Crystal; Space group; Case; lab value; Method; Remark; Result
GeH₂F₂; No. 12; -; -; r2SCAN+rVV10; -; computed band gap 2.77 eV
KBiSTe; No. 160; -; -; WC; doubtful; hole mass (harmonic mean over directions) 0.336 m_e
Ba₂SrWS₆; No. 12; -; -; DFT (r2SCAN); -; formation energy -1.61 eV per atom
YTaN₂O; No. 46; -; -; MACE-MPA-0 (machine-learned potential); -; lowest optical phonon at the zone centre (negative if imaginary) 65.08 cm⁻¹
MgTiCl6; R-3; -; -; SevenNet-l3i5 (machine-learned potential); -; bulk modulus 20 GPa
molybdenum diphosphide (MoP₂); No. 36; -; band gap 0 eV (orthorhombic Cmc21, metallic, no gap); optB86b-vdW; -; computed band gap 0.00 eV
SnGa4S7; Pc; -1% biaxial strain in the (001) plane; "SnGa4S7 (Pc): a = 7.269, b = 6.361, c = 12.408 Å (293 K, X-ray diffraction, on the paper's own axes); unstrained SnGa4S7 (monoclinic, Pc): density 3.757 g/cm³ (calculated from X-ray cell)"; DFT (r2SCAN); -; "lattice constant a 7.230 Å; lattice constant b 6.345 Å; lattice constant c 12.54 Å; density 3.738 g/cm³; mean distance to the nearest neighbour 2.289 Å; shortest distance from Ga to its first shell of neighbours 2.222 Å"
CaAuSb; P63mc; +0.8% biaxial strain in the (10-10) plane; -; rVV10; -; density of states within about 0.2 eV of the Fermi level 0.097 states/eV per atom
15R-silicon carbide; -; uniaxial ε_[11̄00] = +1.6%, ε_⊥ = 0; unstrained SiC (6H, P63mc): hole mass 1 m_e; OFR2; -; hole mass (harmonic mean over directions) 0.569 m_e
Zn3STe2; P1; -; -; Stillinger-Weber (force field); doubtful: it relaxed to a cell whose proportions differ from the given one's by over 8%; "shear modulus (Hill average) 25.49 GPa; Young's modulus (Hill average) 71.16 GPa; highest zone-centre vibration of the computed cell 399.0 cm⁻¹; energy relative to the C222 order -11.67 meV/atom; Poisson's ratio (Hill average) 0.396; longitudinal speed of sound in a polycrystal 5.162 km/s"
LaSc₂O₄; No. 63; -; -; hybrid DFT (HSE06); -; density of states within about 0.4 eV of the Fermi level 0.136 states/eV per atom
Zr₂MoGe₂; No. 127; -; -; PET-OMAD-S (machine-learned potential); -; "shear modulus (Hill average) 96.67 GPa; Young's modulus (Hill average) 240.1 GPa; elastic constant C11 277.5 GPa; elastic constant C12 125.6 GPa; elastic constant C13 87.84 GPa; elastic constant C33 245.4 GPa"
Ti3Ru2Cu; P4/mmm; +0.8% uniaxial strain along [001]; -; DFT (PBEsol); -; computed band gap 0.00 eV
Pd2NiSn; P4/nmm; -; -; DFT (LDA); -; computed band gap 0.00 eV
Ta₃Au₅; No. 123; -; -; BEEF-vdW; -; formation energy 0.12 eV per atom
MgCuAgI₄; No. 39; -; -; vdW-DF-cx; doubtful: it includes the strain energy of another functional's geometry; energy relative to the I-4 order 1.265 meV/atom